Computed values

CdZn4Te5 [I-4m2], uniaxially strained by -0.5% along [001] by DFT-LDA => average volume per atom 28.2 Å3/atom
ZrNiSi2 [Pmn21] by PET-OMat-S (machine-learned potential) => average volume per atom 14.5 Å3/atom
Pd2Ni2AuIn5 [Pm], -1% biaxial strain parallel to (001) by PET-MAD-S 1.6 (machine-learned potential) => average volume per atom 18.4 Å3/atom
wurtzite InN [P63mc] by GGA-PBE => average volume per atom 16.1 Å3/atom [experimental value: volume = 15.39 Å³/atom (diffraction)]
ScLuTi2O6 [P-3m1], +1.6% biaxial strain parallel to (10-10) by SevenNet-l3i5 (machine-learned potential) => average volume per atom 12.2 Å3/atom
InAlO3 [R32], uniaxially strained by +0.75% along [0001] by optB88-vdW => average volume per atom 11.0 Å3/atom
HfO2 [P3121] by PET-OMAD-S (machine-learned potential) => average volume per atom 24.2 Å3/atom [experimental value: HfO2 (P21/c): volume = 11.53 Å³/atom (diffraction)]
SnGeSiO6 [P2] by rigid-ion Morse (force field) => average volume per atom 18.0 Å3/atom
CdZr2NiIn [Cmmm] by PET-OMat-S (machine-learned potential) => average volume per atom 20.0 Å3/atom
Hf2Zr2WC5 [R-3m], -0.5% biaxial strain parallel to (0001) by GGA-PBEsol => average volume per atom 11.9 Å3/atom
face-centered cubic Au, +3% biaxial strain parallel to (001) by SevenNet-0 (machine-learned potential) => average volume per atom 18.3 Å3/atom [experimental value: unstrained Au (Fm-3m): volume = 16.88 Å³/atom (293 K, diffraction)]
CsRu2O6 [Fd-3m] by MACE-MPA-0 (machine-learned potential) => average volume per atom 15.2 Å3/atom